Simulation summary

AlB3N4 (P3m1, #156), (11-20) in-plane biaxial strain of -2% | DFT (PBE) | energy relative to the unstrained cell 15.14 meV/atom | mean in-plane stress, positive in tension -16.53 GPa
CrFeAlSb (P2_1, #4), -2% strain applied along the [001] axis | DFT (PBE) (remark: doubtful: the average over energy may be far from the value at the Fermi level itself, and can even change the other way) | density of states within about 0.2 eV of the Fermi level 0.565 states/eV per atom | spin polarisation near the Fermi level -30.58 %
LiBSiO4 (I-4, #82) | r2SCAN meta-GGA | static permittivity 6
SiGe (Pm, #6) | MACE-MPA-0 (machine-learned potential) | volume 22 Å³ per atom
SrCaTi2O6 (I-42m, #121), (001) in-plane biaxial strain of -1.2% | r²SCAN+D3(BJ)-ATM | energy relative to the unstrained cell 3.492 meV/atom | mean in-plane stress, positive in tension -4.128 GPa
AlIn3N4 (P-43m, #215) | DFT-LDA | birefringence (extraordinary less ordinary index) 0.000
24R-carborundum, (0001) in-plane biaxial strain of +1.5% | Tersoff (force field) | volume 10 Å³ per atom [measured: unstrained SiC (24-layer polytype, R3m): volume 10.37 Å³/atom (diffraction)]
iridium (Ir) (Fd-3m, #227) | PBE+SOC | density of states within about 0.2 eV of the Fermi level 1.756 states/eV per atom
Na4TeO5 (P-1, #2), (001) in-plane biaxial strain of +3.6%, no out-of-plane cell relaxation | MACE-MPA-0 (machine-learned potential) | energy relative to the unstrained cell 11.21 meV/atom | mean in-plane stress, positive in tension 3.449 GPa
Cd2ZrTiO6 (R3, #146) | DFT-LDA (remark: doubtful: it includes the strain energy of another functional's geometry) | energy of formation -2.6 eV per atom
ZrGe3O8 (P2/c), P2/c order with 25% unlike pairs | r²SCAN0 | calculated band gap 5.7 eV
rhombohedral germanium monotelluride | DFT (PBE) | hole mass (harmonic mean over directions) 0.222 m_e [measured: hole mass 0.3 m_e (2e+20 carriers per cm³, density-of-states)]